Computed values

Sr$_{2}$HfAlO$_{6}$ (space group Fm$\bar{3}$m) by DFT (PBEsol) → bulk modulus 167 GPa
ZrSnO4 (space group I-4m2), +2.4% biaxial strain in the (001) plane by r2SCAN meta-GGA (remark: without LO-TO splitting) → top zone-centre optical mode 651 cm^-1
SrCrF$_{6}$ (space group R$\bar{3}$) by r2SCAN meta-GGA → frequency of the lowest Γ-point optical mode (negative values denote imaginary frequencies) 99.20 cm^-1
rock-salt SnSb by TM → electronic DOS in a window of about ±0.2 eV centered on the Fermi energy 0.410 states/eV per atom, average band velocity magnitude at E$_{F}$ 13.95 10⁵ m/s
CaLa$_{2}$SiO$_{6}$ (space group R$\bar{3}$) by HSE06 hybrid DFT → computed band gap E$_{g}$ 6.03 eV
NiSi$_{2}$ (space group Fm$\bar{3}$m), -1% biaxial strain parallel to (001) by HSE06 hybrid DFT → computed band gap E$_{g}$ 0.00 eV
Mg5ZnO6 (space group R32), -1% biaxial strain in the (0001) plane by DFT (PBEsol) → computed E$_{g}$^dir 2.841 eV
Nb$_{2}$Ru$_{2}$CN (space group Pm), in the unit cell of Mo$_{2}$Ru$_{2}$CN by r2SCAN meta-GGA → computed band gap E$_{g}$ 0.00 eV
BaSr$_{3}$Ga$_{4}$In$_{4}$ (space group Pm) by HSE06 hybrid DFT → electronic DOS in a window of about ±0.4 eV centered on the Fermi energy 0.247 states/eV per atom
K$_{4}$GaBr$_{5}$ (space group I4) by rSCAN (remark: doubtful: it includes the strain energy of another functional's geometry) → formation energy -1.75 eV per atom
LaLu$_{3}$S$_{4}$TeSe (space group P1) by r2SCAN meta-GGA → V/N 28.9 Å^3/atom
AgPb2Br5 (space group C2/c), at 1 GPa by r2SCAN meta-GGA → computed E$_{g}$^dir 2.345 eV
Co$_{2}$GeS$_{4}$ (space group I$\bar{4}$2m) by r2SCAN meta-GGA → computed band gap E$_{g}$ 1.20 eV
Sc$_{2}$Rh$_{4}$ZnGa (space group P4/mmm) by DFT (PBEsol) → electronic DOS in a window of about ±0.2 eV centered on the Fermi energy 0.325 states/eV per atom, polycrystalline shear modulus in the Voigt-Reuss-Hill approximation 78.55 GPa, VRH Young's modulus 205.5 GPa, elastic stiffness coefficient c$_{11}$ 289.2 GPa, elastic stiffness coefficient c$_{12}$ 114.5 GPa, elastic stiffness coefficient c$_{13}$ 132.3 GPa
Sn2GeSe3 (space group P3m1), +1.6% biaxial strain in the (11-20) plane by DFT (PBEsol) → ΔE vs. the undeformed cell 3.419 meV/atom, half-trace of the in-plane stress tensor (compression negative) 1.321 GPa
davemaoite (CaSiO$_{3}$) (space group Pm$\bar{3}$m) by DFT (PBEsol) (remark: without LO-TO splitting) → top zone-centre optical mode 730 cm^-1
SbSeCl (space group P2$_{1}$/m), in the unit cell of AsSeCl by HSE06+D3(BJ) (remark: without LO-TO splitting) → top zone-centre optical mode 259 cm^-1
ZrWAg (space group P4/nmm) by r2SCAN meta-GGA → ρ$_{0}$ × λ (∥ c) 16.48 10⁻¹⁶ Ω m²
SO2 (space group P212121), at 2 GPa by PET-OMat-S+D3(BJ) (machine-learned potential) → V/N 15.3 Å^3/atom; vs lab value: SO2 (Aea2) at ambient pressure: volume 18.45 Å³/atom (143 K, diffraction)
AgGaI4 (space group I-4), at 3 GPa by r2SCAN meta-GGA → V/N 34.2 Å^3/atom
HfZrGe$_{2}$ (space group Pm) by HSE06 hybrid DFT → V/N 18.4 Å^3/atom
LaSb2O4I (space group P4/mmm) by MACE-MPA-0 (machine-learned potential) → formation energy -2.00 eV per atom
ZrGe$_{2}$ (space group Fddd) by r2SCAN meta-GGA → total EPC strength λ 0.431, electron mean free path at room temperature 9.109 nm
VMoPtNi (space group Pmmm) by r2SCAN meta-GGA → formation energy -0.29 eV per atom
Ba$_{2}$LaTaSe$_{6}$ (space group R$\bar{3}$) by DFT (PBEsol) (remark: without LO-TO splitting) → top zone-centre optical mode 248 cm^-1
MnNi2O6 (space group P-31m) by rVV10 → elastic stiffness coefficient c$_{33}$ 48.19 GPa, elastic stiffness coefficient c$_{44}$ 9.75 GPa, highest zone-center phonon frequency of the computed cell 584.2 cm^-1, largest local spin magnetic moment μ$_{spin}$ 2.464 μB, isotropic Poisson ratio (VRH) 0.260
HfTiZn (space group P4/nmm) by PET-OMAD-S (machine-learned potential) → formation energy -0.05 eV per atom
V$_{2}$TiSiC$_{4}$ (space group P3m1) by HSE06 hybrid DFT → frequency of the lowest Γ-point optical mode (negative values denote imaginary frequencies) 108.8 cm^-1
Y$_{3}$N$_{2}$ (space group C2/m) by HSE06 hybrid DFT → computed band gap E$_{g}$ 0.00 eV
Zr3N2 (space group R-3m), at 1.5 GPa by AM05 → computed band gap E$_{g}$ 0.00 eV
Rh$_{2}$CuAl (space group P4/mmm) by SevenNet-l3i5 (machine-learned potential) → frequency of the lowest Γ-point optical mode (negative values denote imaginary frequencies) 113.1 cm^-1
VOCl$_{2}$Br (space group C2/m) by HSE06+D3(BJ) → computed E$_{g}$^dir 1.979 eV